The (010) face of orthorhombic WSiGe (Pmmn, #59) (slab thickness = 8.1 Å) was studied in PBE, where its vacuum work function equals 4.48 eV.
A free-standing 2D crystal of α-germanium(II) sulfide (3L) was studied in PBEsol, where its CBM depth below vacuum equals 3.62 eV. Measurements on GeS (Pnma) find an electron affinity of 4.11 eV (photoemission ionisation energy minus band gap).
A free-standing 2D crystal of monoclinic Hf3ZrSSe7 (Cm, #8) (number of layers: 1) was studied in HSE06@PBE, where its VBM depth below vacuum equals 6.00 eV.
A free-standing 2D crystal of rhombohedral bismuth triselenide (R-3m, #166) (2L) was studied in LDA, where its energy of cleavage equals 0.27 J/m^2.
The (10-10) face of NiAs-type magnesium telluride (slab thickness = 18.3 Å) was studied in AM05, where its VBM depth below vacuum equals 5.56 eV.
The (100) face of orthorhombic Ru2PSb (Pmn21, #31) (slab thickness = 6.3 Å) was studied in PBE, where its E_surf equals 1.17 J/m^2.
The (100) surface of cristobalite-type BAsO4 (I-4) (6.9 Å film) was studied in PBE, where its CBM depth below vacuum equals 3.69 eV.
Br substituting for S (site 3 of 3) in 6H-ZnS (P63mc) (16.7% Br) was studied in PBE (remark: doubtful), where its net spin magnetization integrated over the cell equals 0.245 μ_B and its largest on-site spin moment equals 0.066 μ_B.
Ba3Sr3Pb2O2 (P-4m2) was studied in PBE, where its computed electronic gap between occupied and empty levels equals 0.000 eV.
Within PBEsol, Ba substituting for Cs in α-CsCl (Pm-3m) (25% Ba) (remark: doubtful: the moment doesn't fit the electron count, so bands are partly filled on this k-mesh) is found to have a net spin magnetization integrated over the cell of 0.593 μ_B and a largest on-site spin moment of 0.070 μ_B.
Within PBEsol, monoclinic MgInPO5 (P21/c, #14) is found to have an average nearest-neighbor distance around In (CN = 4) of 2.108 Å.
The (001) face of Ge (germanium) (hydrogen-terminated film, 18.7 Å thick) was studied in HSE06, where its VBM depth below vacuum equals 4.80 eV.
Within LDA, Cd3Ga2GeO8 (Cm) is found to have a calculated density of 6.824 g/cc, a ⟨dNN⟩ of 1.964 Å, a lattice parameter a of 17.48 Å, a b of 3.060 Å, a unit-cell edge length c of 6.279 Å and a conventional unit-cell parameter β of 101.2 degrees.
The (11-20) face of rhombohedral CoCu3 (R-3m, #166) (slab thickness = 5.0 Å) was studied in MACE-MPA-0 (machine-learned potential), where its E_surf equals 1.72 J/m^2.
A neutral S vacancy in Cd2SSe (P3m1) (36-atom cell) was studied in PBEsol, where its computed largest gap near EF equals 1.247 eV and its computed electronic gap between occupied and empty levels equals 1.247 eV.
Within LAK, a free-standing 2D crystal of AlInTeSe (remark: doubtful: it includes the strain energy of another functional's geometry) is found to have an enthalpy of formation of -0.57 eV per atom.
The (11-20) face of rhombohedral MgZn3O4 (R3m, #160) (slab thickness = 4.8 Å) was studied in PBE (remark: doubtful: it includes the strain energy of another functional's geometry), where its E_surf equals 1.06 J/m^2.
Within PBE, monoclinic PdNiSi2 (P21/m, #11) is found to have a minimum optical phonon frequency ω_min at the Γ point (imaginary modes negative) of 121.2 1/cm.
The (010) face of orthorhombic Nb2AsP (Imm2, #44) (slab thickness = 3.4 Å) was studied in PBEsol, where its CBM depth below vacuum equals 4.86 eV.
Within SevenNet-0+D3(BJ) (machine-learned potential), the (0001) face of corundum-type indium sesquioxide (R-3c, #167) (slab thickness = 7.4 Å) is found to have an E_surf of 1.23 J/m^2.
A neutral V_{Sn} center (6-fold site) in hexagonal Pt2Sn3 (P63/mmc, #194) (30-atom simulation cell) was studied in PBE (remark: doubtful), where its electronic density of states near the Fermi level (within about 0.4 eV) equals 0.378 states/eV per atom.
Within rev-vdW-DF2, a neutral V_{O} center (next to 2 Ge) in tetragonal SiGeO4 (P-4m2, #115) (24-atom simulation cell) is found to have an average outward movement of the atoms coordinating the defect site of -0.167 Å and a largest host-atom relaxation distance of 0.171 Å.
A neutral V_{Li} center in tetragonal Li4SrSe2I2 (P4/mmm, #123) (36-atom supercell, elemental reference states) was studied in PBEsol, where its formation energy E_f equals 2.83 eV.
A P_{Si} center (site 2 of 3) in rhombohedral Ti2Si3C5 (R3m, #160) (11.1% P doping) was studied in PBE, where its lattice parameter a equals 3.155 Å, its unit-cell edge length c equals 39.96 Å, its average of the 4 shortest interatomic distances from the doping site equals 1.844 Å and its volume change per atom equals -0.523 %.
Within PBE, the (100) face of orthorhombic FeTeSe (Pmn21, #31) (slab thickness = 3.8 Å) (remark: doubtful) is found to have a ⟨dNN⟩ of 2.297 Å, a distance between the top and bottom atomic planes of the slab of 2.556 Å and a shortest interatomic distance d_min of 2.236 Å.
An O_{N} center (next to 2 Hf and 4 Ti) in triclinic HfTi5N6 (P-1, #2) (substitution level 1/12) was studied in LDA, where its electronic density of states near the Fermi level (within about 0.4 eV) equals 0.403 states/eV per atom.
Within vdW-DF-cx, the (100) surface of RuCuAl4 (I422) (9.0 Å film) is found to have a vacuum work function of 4.41 eV.
Within PBEsol, a neutral Li_{i} center in cubic NiO (nickel monoxide) (Fm-3m, #225) (32-atom simulation cell) (remark: doubtful: the cells may be in different spin or electronic states, so their differences needn't come from the stated change) is found to have an electronic density of states near the Fermi level (within about 0.4 eV) of 0.477 states/eV per atom, a near-EF spin polarization of -14.84 %, a net spin magnetization integrated over the cell of 13.93 μ_B and a largest on-site spin moment of 1.311 μ_B.
A (001) film of AgCu (about 9 Å thick, with Ir for the outermost Ag) was studied in PBEsol, where its ⟨dNN⟩ equals 2.543 Å, its vertical distance between the top and bottom atoms equals 6.583 Å and its substituent–host nearest-neighbor distance in the film equals 2.508 Å.
Within SevenNet-0+D3(BJ) (machine-learned potential), Mg2ClBr3 (P2/m) (remark: without LO-TO splitting) is found to have a highest-frequency Γ mode without LO–TO splitting of 294 1/cm.
A free-standing 2D crystal of Bi3SbS3Te3 was studied in PBE (remark: doubtful), where its VBM depth below vacuum equals 5.67 eV.
Within PBEsol, the (001) face of monoclinic InScO3 (C2/m, #12) (slab thickness = 19.7 Å) is found to have an E_surf of 0.81 J/m^2.